DFT results

| Compound | Space group | Case | experimental value | Functional | Remark | E<sub>vac</sub> − E<sub>VBM</sub> [eV] |
|---|---|---|---|---|---|---|
| tetragonal HfO<sub>2</sub> (100) | - | 9.0 Å film | - | HSEsol | - | 6.13 |
| SrCa<sub>2</sub>F<sub>6</sub> (100) | I4/mmm | 7.8 Å film | - | HSE06@PBE | - | 8.53 |
| Sc<sub>2</sub>InGaO<sub>6</sub> (10-10) | P-3m1 | 11.7 Å film | - | PBE | - | 5.23 |
| WTiMoS<sub>6</sub> | Cm | 2D form, 2 layers | - | optB88-vdW | doubtful | 6.26 |
| Li3PS2Se2 | P-421m | (100) surface, 6.2 Å film | - | LDA | - | 5.89 |
| zinc-blende ZnO (110) | - | 8.1 Å film | ZnO (P63mc): ionisation energy = 7.82 eV (photoemission threshold) | HSE06@PBE | - | 7.39 |
| GeS2 | P42/nmc | sheet, 3 layers | - | LDA | - | 5.77 |
| ordered AlP<sub>0.2</sub>As<sub>0.8</sub> (11-20) | R3m | 8.0 Å film | - | r²SCAN | - | 5.73 |
| zinc-blende Si<sub>0.5</sub>Ge<sub>0.5</sub> (110) | - | 5.9 Å film, hydrogen-capped | - | PW91 | - | 4.80 |
| InSb | Pa-3 | (001) surface, 11.9 Å film | InSb (F-43m): ionisation energy = 4.8 eV (photoemission threshold) | PBEsol | - | 4.32 |
| wurtzite HgS (11-20) | - | 6.2 Å film | HgS (phase not stated): ionisation energy = 5.9 eV (photoelectric threshold) | rSCAN | doubtful: the cells may differ in a second way, such as a distortion that only some of them made, so their differences needn't come from the stated change | 5.99 |
| NbReS<sub>4</sub> | - | 2D form | - | PBE | - | 5.76 |
| Cu<sub>2</sub>O (111) | Pn-3m | 12.1 Å film | ionisation energy = 5.62 eV (cuprite, simple cubic, (111) face, 300 K, photoemission with 6 eV laser light) | PBEsol | - | 4.74 |
| HfSnS<sub>4</sub> (100) | P2<sub>1</sub> | 6.2 Å film | - | HSE06@PBE | - | 7.27 |
| K<sub>2</sub>GeF<sub>6</sub> (10-10) | P-3m1 | 9.7 Å film | - | RPBE | - | 6.98 |
| wurtzite AlAs | P63mc | (11-20) surface, 12.0 Å film | AlAs (F-43m): ionisation energy = 6 eV | PBE+D3(BJ)-ATM | - | 5.39 |
| SiSn | P63mc | (10-10) surface, 3.7 Å film, hydrogen-capped | - | PBEsol | - | 4.86 |
| chalcopyrite CuTlSe<sub>2</sub> (110) | - | 8.3 Å film | - | HSE06 | - | 5.42 |
| ordered In<sub>0.5</sub>Ga<sub>0.5</sub>Te | - | 2D form | - | PBEsol+D3 | doubtful | 5.30 |
| AgCuI<sub>2</sub> | P2<sub>1</sub>/m | 2D form, 2 layers | - | PBE+D3(BJ) | - | 4.96 |
| In<sub>3</sub>PAsSb (100) | Imm2 | 4.3 Å film | - | HSE06 | - | 5.11 |
| TiO2(B) | C2/m | (001) surface, 18.8 Å film | TiO2 (P42/mnm): ionisation energy = 7.36 eV (single crystal, (001) face, photoelectron spectroscopy) | PBE | - | 6.95 |
| Bi5SbSe9 | - | sheet | - | HSE06 | doubtful | 6.18 |
| InTe (010) | C2/m | 6.7 Å film | - | PBE+D3(BJ) | - | 4.71 |
| ordered Zr<sub>0.5</sub>Ti<sub>0.5</sub>O<sub>2</sub> (100) | C2/m | 15.4 Å film | - | PBEsol | - | 5.85 |
| PtSeTe | P3m1 | 2D form, 1 layer | - | LDA | doubtful | 5.81 |
| K<sub>2</sub>PtC<sub>2</sub> (11-20) | P-3m1 | 5.1 Å film | - | PBEsol | - | 1.42 |
| GeCrTe<sub>3</sub> | - | Al<sub>Cr</sub> defect in a sheet, 16.7% Al | - | PBE | - | 4.95 |
| ordered Ge<sub>0.5</sub>Si<sub>0.5</sub>O<sub>2</sub> (001) | P2<sub>1</sub> | 21.1 Å film | - | PBEsol | - | 8.07 |
| Hf<sub>2</sub>S<sub>2</sub>TeSe | - | 2D form | - | RPBE | - | 5.08 |
| K<sub>2</sub>PtF<sub>6</sub> (10-10) | P-3m1 | 15.3 Å film | - | r²SCAN | - | 6.29 |
| BeCl<sub>2</sub> | P-3m1 | 2D form, 1 layer | - | optB88-vdW | - | 7.86 |